DFT results

compound & space group & system & method & remark & result & expt. \\
\hline
CaWO4 & C2/c & V substituting for W, 1 in 4 & DFT-HSE06 & - & theoretical largest E_g near the Fermi energy 3.945 eV; theoretical energy of the lowest unoccupied state relative to the highest occupied state 0.572 eV; total spin magnetic moment of the cell 1 Bohr magnetons; largest local magnetic moment (spin contribution) 0.250 Bohr magnetons & - \\
K2CaSn2S4 & C2/m & neutral S vacancy (5-fold site), 27-atom cell, from the pure elements & PET-OMat-S (machine-learned potential) & - & E_form 2.70 eV & - \\
HfNiAl5 & #123 & substitutional scandium impurity at the hafnium site (ScHf), 1 in 4 & optB88-vdW & - & average DOS within approximately ±0.4 eV of the Fermi level 0.351 states/eV per atom & - \\
Zr5Al3N & #193 & substitutional sulfur impurity at the nitrogen site (SN), 1 in 4 & DFT (LDA) & - & average DOS within approximately ±0.4 eV of the Fermi level 0.750 states/eV per atom & - \\
SrMgPt2Sn & #119 & - & r2SCAN+D3(BJ)+SOC & - & volume 21.8 A^3/atom & - \\
alpha-PbO2-type titanium dioxide & - & - & DFT-r2SCAN & - & volume 10.3 A^3/atom & TiO2 (P42/mnm): volume = 10.41 Å³/atom (diffraction) \\
Pb12S10TeSe & #12 & - & PET-OMAD-S (machine-learned potential) & - & formation energy -0.52 eV per atom & - \\
YZrN2 & #123 & substitutional titanium impurity at the yttrium site (TiY), 1 in 8 & SCAN+rVV10 & doubtful: it includes the strain energy of another functional's geometry & substitution energy E_sub 0.51 eV & - \\
RuRhPt2Al4 & #99 & - & DFT-r2SCAN & - & average DOS within approximately ±0.4 eV of the Fermi level 0.263 states/eV per atom & - \\
TiMnFeCo & F-43m & (110) surface, 6.1 Å film & SevenNet-0 (machine-learned potential) & - & surface energy σ 1.62 J m⁻² & - \\
AgSe2O5 & #2 & substitutional copper impurity at the silver site (CuAg), 1 in 4 & HISS & doubtful & theoretical largest E_g near the Fermi energy 2.292 eV & - \\
(10-10) In6N3PAs2 surface & #157 & 17.3 Å film & N12 & - & WF 4.20 eV & - \\
(110) MnPtCuAl surface & #216 & 6.4 Å film & DFT-r2SCAN & - & average DOS within approximately ±0.2 eV of the Fermi level 0.355 states/eV per atom; DOS spin polarization near E_F -8.76 %; largest local magnetic moment (spin contribution) 4.277 Bohr magnetons & - \\
ordered CdS0.2Se0.2Te0.6 & #1 & substitutional indium impurity at the cadmium site (InCd) (next to 1 S, 2 Se and 1 Te), 1 in 15 & DFT-PBEsol & - & substitution energy E_sub 0.78 eV & - \\
(11-20) PbRu2O6 surface & #162 & 10.5 Å film & r2SCAN+rVV10 & - & ionization potential 5.52 eV & - \\
ordered GaSe0.5S0.5 & #6 & sheet, 2 layers & TASK & doubtful & electron band mass 0.55 mₑ & - \\
Sc5SbSe5 & - & (100) film, about 12 Å thick (on the ordered crystal's own axes), with Bi for the outermost Sc & DFT-HSE06 & - & ionization potential 4.15 eV & - \\
Sr2LaInTe4 & #10 & neutral lanthanum antisite on the strontium site (LaSr) (site 1 of 2), 32-atom cell, from the pure elements & r2SCAN+D3(BJ)-ATM & doubtful: it includes the strain energy of another functional's geometry & E_form 0.20 eV & - \\
Mg2YAg & F-43m & (110) surface, 12.4 Å film & HSEsol+SOC & - & WF 3.46 eV & - \\
ordered Sr2Si0.75Ge0.25O4 & #1 & - & rigid-ion Morse (force field) & - & volume 14.9 A^3/atom & - \\
(100) Mg5Sc3 surface & #139 & 10.0 Å film & DFT-r2SCAN & - & theoretical band gap E_g 0.00 eV & - \\
Ca2Zn6Si3 & #157 & neutral vacant zinc site (VZn) (4-fold site), 33-atom cell, from the pure elements & DFT-HSE06 & doubtful: it includes the strain energy of another functional's geometry & E_form 1.22 eV & - \\
φ-AgIn2 & #140 & substitutional tantalum impurity at the silver site (TaAg), 1 in 8 & DFT (LDA) & - & average DOS within approximately ±0.4 eV of the Fermi level 0.480 states/eV per atom & - \\
Ca3Pd2Ag & #123 & neutral vacant silver site (VAg), 24-atom cell, from the pure elements & DFT-PBEsol & - & E_form 0.63 eV & - \\